Simulation summary

* zinc-blende HgSe in No. 216, (110)-oriented surface, 13.1 Å thick: WC ionisation energy 5.30 eV [experiment: HgSe (F-43m): ionisation energy 5.8 eV (photoelectric threshold)]
* Sn3Si5 in No. 38, neutral Si vacancy (VSi) (site 1 of 4), Si-rich limit, 32-atom supercell: MACE-MPA-0 (machine-learned potential) formation energy E_f 1.19 eV
* In2AlN3 in No. 36, (100)-oriented surface, 15.4 Å thick: LDA CBM depth below vacuum 4.58 eV
* CaSO4 in No. 216, (110)-oriented surface, 9.1 Å thick: PBE average nearest-neighbour interatomic distance 1.591 angstrom, film thickness measured between the outermost atomic centers 8.176 angstrom, minimum interatomic distance 1.441 angstrom
* KYS2 in No. 166, (11-20)-oriented surface, 6.1 Å thick: r²SCAN theoretical Eg^dir 2.173 eV
* Si, nanosheet: PBE in-plane ⟨Y2D⟩ 71.01 N/m
* 2H-SnS2 in No. 164, nanosheet, number of layers: 1: HSEsol CBM depth below vacuum 5.07 eV [experiment: SnS2 (P-3m1): electron affinity 4.16 eV (single crystal, 300 K, slight surface contamination, possible band bending, XPS and IPES)]
* Zr2ScRu3P3 in No. 38: PBE theoretical band gap 0.00 eV
* Pd2Ni3, (100) slab, film thickness ~7 Å, {211}-oriented with respect to the parent cubic axes, Pt in place of the outermost Pd: PW91 density of states within about 0.2 eV of the Fermi energy 1.747 states/eV per atom, spin polarization around the Fermi energy -68.61 %, max. atomic spin moment ms 0.799 μB
* fcc Ag, (111)-oriented surface, 12.0 Å thick: r²SCAN+rVV10 (remark: doubtful: it includes the strain energy of another functional's geometry) surface energy 1.16 J/m2 [experiment: Ag (Fm-3m): mean surface energy 1.1 J/m² (solid-vapour, at the melting point)]
* Y2GaInN4 in R-3m, (11-20) surface, 8.4 Å film: HSEsol CBM depth below vacuum 2.60 eV
* KNaTaNbO6 in No. 25: MACE-MPA-0 (machine-learned potential) mean atomic volume 13.1 Å3/atom
* In2Al2GaAs5 in No. 5: HSE06@PBE theoretical band gap 1.43 eV
* TaSi2 in No. 139: PBE formation enthalpy -0.40 eV atom⁻¹ [experiment: TaSi2 (C40, P6222): formation enthalpy -28 kcal/mol]
* rutile TiO2 in No. 136, (101)-oriented surface, 5.0 Å thick: HSE06 theoretical Eg^dir 4.013 eV [experiment: bulk TiO2 (rutile, P42/mnm): smallest direct gap 3.2 eV]
* Mg3Zn4O7 in No. 160, neutral Mg vacancy (VMg) (site 2 of 3), supercell of 42 atoms: r²SCAN+D4 (remark: doubtful: the moment doesn't fit the electron count, so bands are partly filled on this k-mesh) theoretical largest spacing between adjacent energy levels near the Fermi level 1.653 eV, theoretical energy of the lowest unoccupied state relative to the highest occupied state 0.000 eV
* Au2Cu in No. 164, (0001)-oriented surface, 13.4 Å thick: WC density of states within about 0.2 eV of the Fermi energy 0.302 states/eV per atom
* La3Al3N2O6 in Cm, neutral La vacancy (next to 1 N and 3 O), 28-atom cell: PBEsol theoretical largest spacing between adjacent energy levels near the Fermi level 2.485 eV, theoretical energy of the lowest unoccupied state relative to the highest occupied state 0.226 eV
* Sc2InAlN4 in No. 166, (11-20)-oriented surface, 6.3 Å thick: PBE0 theoretical band gap 2.35 eV
* KTaO3 in R3m: HSE06 theoretical band gap 3.51 eV [experiment: KTaO3 (Pm-3m): band gap 3.5 eV (powder, diffuse reflectance)]
* HfZr2N3 in No. 139, (001)-oriented surface, 13.7 Å thick: PBE average nearest-neighbour interatomic distance 2.234 angstrom, film thickness measured between the outermost atomic centers 11.50 angstrom, minimum interatomic distance 2.146 angstrom
* Cd4MgHg3S4Se4 in No. 156: PBE theoretical band gap 0.37 eV
* C in No. 166, nanosheet, number of layers: 1: LDA energy of cleavage 0.12 J/m2
* GeSiO4 in Pc, (010) surface, 14.1 Å film: PBEsol CBM depth below vacuum 5.03 eV